Hf3Zr3PtCu (R3) was studied in DFT (PBEsol), where its V/N equals 19.2 Å3/atom.

In the lab, unstrained CdCN2 (R-3m) shows a volume of 13.10 Å³/atom (diffraction). Within HSE06 hybrid DFT, CdCN2 (R-3m) (-2.4% biaxial strain in the (0001) plane) is found to have a V/N of 13.0 Å3/atom.

Within r2SCAN meta-GGA, MnRu<sub>2</sub>Ga (R-3m) (-0.75% isotropic strain within the (10-10) plane) is found to have a V/N of 13.1 Å3/atom.

Within OFR2, PdSi<sub>2</sub> (I4/mmm) is found to have a V/N of 14.9 Å3/atom.

Within r2SCAN meta-GGA, Zn<sub>2</sub>Al<sub>2</sub>SiGeO<sub>8</sub>F<sub>2</sub> (C2) is found to have a V/N of 10.2 Å3/atom.

Within DFT (PBEsol), Cs<sub>2</sub>CuMnI<sub>5</sub>Cl (Fmm2) (parallel spins) is found to have a V/N of 35.7 Å3/atom.

In the lab, unstrained YbNiIn2 (Cmcm) shows a volume of 21.08 Å³/atom (diffraction). Within MACE-MPA-0 (machine-learned potential), YbNiIn<sub>2</sub> (Cmcm) (-1% uniaxial deformation along [010]) is found to have a V/N of 21.5 Å3/atom.

RhCo<sub>4</sub>Ga<sub>5</sub> (P4/mmm) (+0.5% uniaxial deformation along [001]) was studied in DFT (PBEsol), where its V/N equals 11.9 Å3/atom.